DFT results

DFT-r2SCAN run on TaCoNi (Imma), no spin finished: calculated VBM–CBM gap = 0.00 eV
DFT-r2SCAN run on YWN3 (Pna21) finished: calculated VBM–CBM gap = 1.10 eV
DFT-HSE06 run on Sn2Ti3O8 (R-3m, no. 166) finished: calculated VBM–CBM gap = 2.24 eV
r2SCAN+rVV10 run on Cs2FeGaS4 (C2) finished: calculated VBM–CBM gap = 1.63 eV
DFT-HSE06 run on LuTlTe2 (R-3m, no. 166) finished: calculated VBM–CBM gap = 0.99 eV
GW (G0W0 from r2SCAN) run on BeSO4 (Cc, no. 9) finished: calculated VBM–CBM gap = 10.81 eV
DFT-PBE run on Rh2Te3 (Pbcn, no. 60) finished: calculated VBM–CBM gap = 0.00 eV
r2SCAN+rVV10 run on RbCoMn3O8 (R3m) finished: calculated VBM–CBM gap = 1.56 eV
DFT-r2SCAN run on BaNaN (P-62m, no. 189) finished: calculated VBM–CBM gap = 1.00 eV
DFT-r2SCAN run on Hf6Os8Be15 (Fm-3m) finished: calculated VBM–CBM gap = 0.00 eV
GW (G0W0 from r2SCAN) run on Ruddlesden-Popper PbBa2O4, start: r²SCAN finished: calculated VBM–CBM gap = 2.70 eV [measured: band gap = 1.45 eV (powder, diffuse reflectance)]
DFT-r2SCAN run on Na2PtAs2 (P21/c) finished: calculated VBM–CBM gap = 0.62 eV
DFT-HSE06 run on stannite-type CdCu2SiTe4 finished: calculated VBM–CBM gap = 1.29 eV
DFT-HSE06 run on chalcopyrite ZnGeP2 (I-42d) finished: calculated VBM–CBM gap = 1.87 eV [measured: band gap = 2.2 eV]
GW (G0W0 from r2SCAN) run on NaPF6 (Fm-3m, no. 225), start: r²SCAN finished: calculated VBM–CBM gap = 13.48 eV
DFT-HSE06 run on Bi3SmO4Cl4 (Pmm2, no. 25) (remark: 4f levels left out) finished: calculated VBM–CBM gap = 3.79 eV
DD-r2SCANH with spin-orbit coupling run on RhAlLi2S4 (P2/c, no. 13) finished: calculated VBM–CBM gap = 2.74 eV
DFT-r2SCAN run on Ni2Ge (P-62m, no. 189) finished: calculated VBM–CBM gap = 0.00 eV
DFT-r2SCAN run on LiAlSBr2 (P3m1) finished: calculated VBM–CBM gap = 2.37 eV
r2SCAN+rVV10 run on ordered Np2Se3.5S1.5 (Pm, no. 6) finished: calculated VBM–CBM gap = 0.00 eV
DFT-r2SCAN run on CdBiF6 (P4_2/m, no. 84) finished: calculated VBM–CBM gap = 0.00 eV
DFT-HSE06 run on BeNaN (P4_2/mmc, no. 131) finished: calculated VBM–CBM gap = 0.95 eV
DFT-HSE06 run on NdLiGeO4 (Pbcn, no. 60) (remark: 4f levels left out) finished: calculated VBM–CBM gap = 6.15 eV
DFT-r2SCAN run on Sn2Au3CuLi2 (P3m1, no. 156) finished: calculated VBM–CBM gap = 0.00 eV